Computed values

In experiments on Mg2TiO4 (alloy, Fd-3m), the formation enthalpy is -2163 kJ/mol (298 K, quoted from thermochemical tables). When Mg2TiO4 (C2/m) is calculated with SCAN, the E_f is -3.1 eV per atom. We ran DFT-PBEsol on TiVW2N4 (Amm2) and found that its E_f is -1.1 eV per atom. We ran RPA@r²SCAN on MoGeSi (P4/mmm) and found that its E_f is -0.3 eV per atom. When TiTa2Ru (I4/mmm) is calculated with DFT (r2SCAN), the E_f is -0.4 eV per atom. When TaCu3 (P4/mmm) is calculated with DFT (LDA), the E_f is 0.4 eV per atom. When Mg2SnGeO6 (C2/m) is calculated with WC (remark: doubtful: it includes the strain energy of another functional's geometry), the E_f is -2.0 eV per atom. When Pd10ZnCd (C2/m) is calculated with hybrid DFT (HSE06), the E_f is -0.3 eV per atom. When CaAg2Te2 (P-3m1) is calculated with DFT (r2SCAN), the E_f is -0.8 eV per atom. When Ga4AlInN2As4 (P1) is calculated with SOGGA11, the E_f is -0.2 eV per atom. We ran DFT-PBEsol on Hf3Ru6InGa2 (Immm) and found that its E_f is -0.5 eV per atom. We ran DFT (LDA) on BaLaZn2Si2 (P-3m1) (remark: doubtful: it includes the strain energy of another functional's geometry) and found that its E_f is -0.5 eV per atom. In experiments on SnSe2 (P-3m1), the formation enthalpy is -124.7 kJ/mol (298 K). We ran DFT (r2SCAN) on SnSe2 (I-42d) and found that its E_f is -0.4 eV per atom. When Cs2PdS2 (Immm) is calculated with WC, the E_f is -0.9 eV per atom. We ran DFT (LDA) on SrPtAl3 (I4mm) and found that its E_f is -0.7 eV per atom. When AgCuZn4 (P4/mmm) is calculated with hybrid DFT (HSE06), the E_f is 0.1 eV per atom. We ran r²SCAN+rVV10 on WPtS3Te (P3m1) and found that its E_f is -0.4 eV per atom. We ran hybrid DFT (HSE06) on Ag7Sn (Fm-3m) and found that its E_f is 0.0 eV per atom. We ran DFT (r2SCAN) on BaIn2Se4 (I422) and found that its E_f is -1.2 eV per atom. When Zr2AuB2 (Cmmm) is calculated with MS0 (remark: doubtful: it includes the strain energy of another functional's geometry), the E_f is -0.8 eV per atom. When RbAuS2 (Pmmm) is calculated with PET-OMat-S (machine-learned potential), the E_f is -0.6 eV per atom. We ran DFT (LDA) on Mg2Zn2S3Se (Cmm2) and found that its E_f is -1.1 eV per atom. We ran SevenNet-l3i5 (machine-learned potential) on LiFeSeS (I212121) (remark: not the ground state) and found that its E_f is -0.6 eV per atom. When PdAuCuZn (Pmmm) is calculated with rev-vdW-DF2, the E_f is -0.3 eV per atom. We ran DFT (LDA) on Ge2In2STe4 (P-3m1) and found that its E_f is -0.2 eV per atom.